DFT results

GdAgGe (space group P-62m) was studied in PBEsol (remark: in its own antiferromagnetic order), where its net magnetization equals 0.00 Bohr magnetons per atom. spinel CuRh₂S₄ (space group Fd-3m) was studied in HSE06+D3, where its net magnetization equals 0.10 Bohr magnetons per atom. Within AM05, alpha-Li2IrO3 (space group C2/m) is found to have a net magnetization of 0.00 Bohr magnetons per atom. Within HSE06, EuAuSb (space group P6₃/mmc) is found to have a net magnetization of 2.33 Bohr magnetons per atom. Measurements on it find a saturation moment per atom of 2.28 μB (single crystal, in a saturating field, along c, Isothermal magnetization at 2 K). Within optB86b-vdW, NiWO₄ (space group P2/c) (remark: in its own antiferromagnetic order) is found to have a net magnetization of 0.00 Bohr magnetons per atom. Within HSE06+D3, ZrAu₂ (space group I4/mmm) (remark: in its own antiferromagnetic order) is found to have a net magnetization of 0.00 Bohr magnetons per atom. Within B3LYP, Na₂Ti₂Sb₂O (space group I4/mmm) is found to have a net magnetization of 0.29 Bohr magnetons per atom. Within PBE+D3, TiNiSb (space group F-43m) is found to have a net magnetization of 0.00 Bohr magnetons per atom. Within LAK, spinel ZnCr₂O₄ (remark: in its own antiferromagnetic order) is found to have a net magnetization of 0.00 Bohr magnetons per atom. L12 CrPt₃ was studied in HSEsol (remark: in its own antiferromagnetic order), where its net magnetization equals 0.00 Bohr magnetons per atom. In the lab, CrPt3 (Pm-3m) shows a net moment of 0.63 μB/atom (from the magnetisation, on an annealed alloy). Within PBE+D3, B2 LuIr (space group Pm-3m) is found to have a net magnetization of 0.00 Bohr magnetons per atom. Within PBE+D3, magnetite (Fe3O4) (space group Fd-3m) (remark: D3 may have made this false) is found to have a net magnetization of 0.57 Bohr magnetons per atom. As measured, Fe3O4 (Fd-3m) has a saturation moment per atom of 0.586 μB (approximate).